{"compound": "MgGa2Se4", "space_group": "Fd-3m, cubic", "method": "r2SCAN0", "calculated bandgap energy [eV]": 2.44, "measured": "MgGa2Se4 (defect chalcopyrite-like, tetragonal, I-4): band gap = 2.96 eV (powder, 300 K, UV-Vis-NIR diffuse reflectance)"}
{"compound": "ZrGaAl2", "space_group": "Fmmm, orthorhombic", "method": "hybrid DFT (HSE06)", "calculated bandgap energy [eV]": 0.00}
{"compound": "Co2Sn2Ge", "space_group": "P-3m1, trigonal", "method": "hybrid DFT (HSE06)", "calculated bandgap energy [eV]": 0.00}
{"compound": "Bi2WO6", "space_group": "Aea2, orthorhombic", "system": "P = 4 GPa", "method": "hybrid DFT (HSE06)", "calculated bandgap energy [eV]": 2.98}